| formula | space group | system | method | mean atomic volume [Å³/atom] | experiment |
|---|---|---|---|---|---|
| ordered In0.5Al0.5N | P3m1 | ε_[0001] = -0.75%, uniaxial | DFT-PBEsol | 13 | - |
| LiO | P42/mnm | -1.6% uniaxial strain along [100] | DFT-PBEsol | 10 | unstrained LiO (P63/mmc): volume = 8.47 Å³/atom (diffraction) |